DFT results

TiMo (space group Pmmn) by r2SCAN meta-GGA → lattice constant a 3.162 Å, lattice constant b 4.469 Å, lattice constant c 9.110 Å, density 7.421 g/cm³, mean distance to the nearest neighbour 2.672 Å, shortest distance between two atoms 2.647 Å
Ca<sub>3</sub>Al<sub>4</sub>Sn<sub>2</sub> (space group P31m, #157), point defect Ga<sub>Sn</sub>, substitution level 1/6 by r2SCAN meta-GGA → lattice constant a 7.248 Å, lattice constant c 4.634 Å, mean distance from the doped site to its 9 nearest neighbours 3.003 Å, change in volume per atom -1.473 %
Sr<sub>5</sub>Pd<sub>2</sub>In (space group Fmmm, #69) by r2SCAN meta-GGA → lattice constant a 11.84 Å, lattice constant b 11.84 Å, lattice constant c 15.43 Å
KNaRu<sub>2</sub>O<sub>6</sub> (space group C2/c, #15) by HSE06 hybrid DFT (remark: not the ground state) → lattice constant a 8.148 Å, lattice constant b 13.59 Å, lattice constant c 7.017 Å, β of the conventional cell 101.8 °
Cu<sub>2</sub>Bi<sub>2</sub>O<sub>2</sub>SSe (space group P4mm, #99) by r²SCAN+D3(BJ) → lattice constant a 3.872 Å, lattice constant c 8.736 Å, density 8.722 g/cm³, mean distance to the nearest neighbour 2.348 Å, mean spacing of the layers 8.736 Å
Ta<sub>2</sub>W<sub>2</sub>MoS<sub>10</sub>, freestanding sheet by r2SCAN meta-GGA → lattice constant a 3.247 Å, lattice constant b 28.13 Å, height between the outermost atoms 3.161 Å
WSSe (space group Pnnm, #58) by HSE06+D3 → lattice constant a 5.535 Å, lattice constant b 12.93 Å, lattice constant c 3.204 Å, density 8.541 g/cm³, mean distance to the nearest neighbour 2.428 Å, mean distance from W to its 6 nearest neighbours 2.452 Å
monoclinic In<sub>2</sub>Ge<sub>2</sub>O<sub>7</sub> by r2SCAN meta-GGA → lattice constant a 6.700 Å, lattice constant b 8.825 Å, lattice constant c 4.944 Å; vs observed: a = 6.647, b = 8.773, c = 4.918 Å (300 K, X-ray diffraction, on the paper's own axes)
TlSbTeO6 (space group P312) by r2SCAN meta-GGA → lattice constant a 5.260 Å, lattice constant c 6.279 Å
tetragonal SrHfO<sub>3</sub> (space group I4/mcm, #140), point defect Ag<sub>Hf</sub>, substitution level 1/6 by r2SCAN meta-GGA → lattice constant a 5.741 Å, lattice constant c 8.203 Å, mean distance from the doped site to its 6 nearest neighbours 2.077 Å, change in volume per atom -0.499 %
HfZrPd<sub>2</sub>Cu<sub>2</sub>Al<sub>2</sub> (space group P-4m2, #115) by r2SCAN meta-GGA → lattice constant a 4.452 Å, lattice constant c 6.323 Å
Ga<sub>3</sub>PSb<sub>2</sub> (space group Pmm2, #25), point defect Pb<sub>Ga</sub> (site 2 of 4), substitution level 1/12 by r2SCAN meta-GGA → lattice constant a 4.258 Å, lattice constant b 12.65 Å, lattice constant c 5.940 Å, mean distance from the doped site to its 4 nearest neighbours 2.803 Å, change in volume per atom 3.753 %